DFT results

Mo3ReS8 (P-6m2) was studied in PBE+D3(BJ) (remark: without LO-TO splitting), where its top zone-centre optical mode equals 467 cm-1.
A two-dimensional (2D) nanosheet of MoReS4 (+3% biaxial strain in its plane) was studied in LDA (remark: without LO-TO splitting), where its top zone-centre optical mode equals 424 cm-1.
Within PBE, MgSiN2 (R3m) (remark: without LO-TO splitting) is found to have a top zone-centre optical mode of 1030 cm-1. In experiments on MgSiN2 (wurtzite-derived orthorhombic, Pna21), the highest zone-centre phonon is 1026 cm⁻¹ (powder, Raman).
MgZn2Se3 (P3m1) was studied in LDA (remark: without LO-TO splitting), where its top zone-centre optical mode equals 318 cm-1.